Computed values

* B3Sb2As in Imm2, orthorhombic, (100)-oriented surface, 7.2 Å thick film: PBE0@PBE theoretical direct band gap 1.886 eV
* CuSe in F-43m: DFT-PBEsol cell volume per atom 19.7 Å³ per atom [experiment: CuSe (P63/mmc): volume = 19.31 Å³/atom (diffraction)]
* GeSi3 in Pmm2, orthorhombic, P_Si (site 2 of 3), +1% (100) biaxial strain ({110} of the parent cubic lattice), 1 out of 24 replaced: DFT-PBE (remark: doubtful) energy of substitution 0.40 eV
* HfZr3CN3 in Amm2, orthorhombic: PBE+SOC theoretical band gap 0.00 eV
* wurtzite ZnTe in P63mc, (11-20) surface, 8.7 Å film: DFT-PBE surface formation energy 0.20 J/m² [experiment: ZnTe (F-43m): surface energy = 0.56 J/m² ((110) face, fracture energy, fracture experiments)]
* Mg3S2Se in P3m1, trigonal, As_S (site 2 of 2), on 1 of 8 sublattice sites: PET-OMat-S (machine-learned potential) energy of substitution 3.17 eV
* Mn2NiZn in P4/mmm, (110) surface, 4.1 Å film: DFT-PBE electronic DOS in a window of about ±0.2 eV centered on the Fermi energy 0.670 states/eV per atom, spin polarization near the Fermi level -28.63 %, largest atomic spin magnetic moment 3.757 μ_B
* 4H-SiC in P63mc, Bi substituting for Si (site 1 of 2), 1 in 16: DFT-PBE (remark: doubtful: it includes the strain energy of another functional's geometry) energy of substitution 6.69 eV
* TaIrSi in Pnma, Au substituting for Ir, 1 in 8: PET-OMat-S (machine-learned potential) energy of substitution 1.93 eV
* rock-salt SnTe in Fm-3m: DFT-PBEsol cell volume per atom 30.9 Å³ per atom [experiment: volume = 31.45 Å³/atom (diffraction)]
* Mo, film with its surfaces parallel to the (001) planes, ca. 8 Å thick, outermost molybdenum exchanged for silver: DFT-PBEsol WF 4.57 eV
* InAlAsSb in R3m, rhombohedral, (11-20)-oriented surface, 4.4 Å thick film: DFT-PBEsol (remark: doubtful: it includes the strain energy of another functional's geometry) surface formation energy 0.48 J/m²
* Cd4S3O in P-43m, cubic: optB88-vdW (remark: doubtful: it includes the strain energy of another functional's geometry) alloy formation enthalpy from the F-43m parent compounds CdO and CdS 37.94 meV per atom
* In6PSb5 in P-3m1, trigonal: DFT-PBEsol electronic DOS in a window of about ±0.4 eV centered on the Fermi energy 0.548 states/eV per atom
* Na3PN2O6 in Imm2, orthorhombic: revPBE theoretical band gap 2.37 eV
* YScInN3 in Imm2, orthorhombic: PET-OMat-S (machine-learned potential) bulk modulus B_0 161 GPa
* WSSe in R3m, rhombohedral, two-dimensional (2D) nanosheet, 3L: DFT (LDA) (remark: doubtful) valence band maximum below the vacuum level 4.13 eV
* CsCl-type CoAl, (110)-oriented surface, 12.0 Å thick film: DFT-r2SCAN electronic DOS in a window of about ±0.2 eV centered on the Fermi energy 0.456 states/eV per atom
* PtCo2Si6 in Immm, orthorhombic, (001)-oriented surface, 5.8 Å thick film: vdW-DF-cx (remark: doubtful) electronic DOS in a window of about ±0.2 eV centered on the Fermi energy 0.418 states/eV per atom
* InGaAsSb in R3m, rhombohedral, (11-20)-oriented surface, 4.3 Å thick film: MACE-MPA-0 (machine-learned potential) surface formation energy 0.30 J/m²
* hexagonal MoSi2, (11-20)-oriented surface, 8.4 Å thick film: r2SCAN+D3(BJ) WF 4.34 eV [experiment: MoSi2 (I4/mmm): work function = 4.5 eV]
* CoCu in P6_3/mmc, hexagonal: DFT-PBEsol theoretical band gap 0.00 eV
* T′-phase Nd2CuO4, (100)-oriented surface, 3.9 Å thick film: DFT-PBE WF 4.12 eV
* SnPb3 in Cm: DFT (LDA) electronic DOS in a window of about ±0.4 eV centered on the Fermi energy 0.176 states/eV per atom
* MgIn2Sn in Cmmm: revPBE+D3 (remark: doubtful: it includes the strain energy of another functional's geometry) heat of formation -0.10 eV per atom
* RuRhAl2, film with its surfaces parallel to the (110) planes, ca. 10 Å thick, outermost aluminum exchanged for germanium: WC electronic DOS in a window of about ±0.2 eV centered on the Fermi energy 0.460 states/eV per atom
* AlB2N3 in I-4m2, tetragonal, (100)-oriented surface, 6.8 Å thick film: PW91 E_vac − E_CBM 4.02 eV
* Cs2Ga2TeS3 in P1, triclinic: PET-OMat-S+D3(BJ) (machine-learned potential) transverse sound velocity v_t of the polycrystalline aggregate 1.401 km/s, Debye temperature (elastic) 144.9 K
* InAs, (110)-oriented surface, 8.8 Å thick film: PET-MAD-S 1.6 (machine-learned potential) surface formation energy 0.56 J/m² [experiment: surface energy = 0.43 J/m² (single crystal, (110) face, indentation)]
* ScAlP2 in P3m1, trigonal, (11-20)-oriented surface, 8.0 Å thick film: DFT-PBE E_vac − E_CBM 3.75 eV
* K2PtCl6-type Rb2HfCl6: DFT (LDA) mean high-frequency relative permittivity 2.816, mean long-wavelength refractive index 1.678, extraordinary minus ordinary refractive index 0.000
* ZrSnS2Se2 in Pm, monoclinic, P_Se (next to 2 Sn and 1 Zr), on 1 of 8 sublattice sites: PBE+D3(BJ) energy of substitution 1.72 eV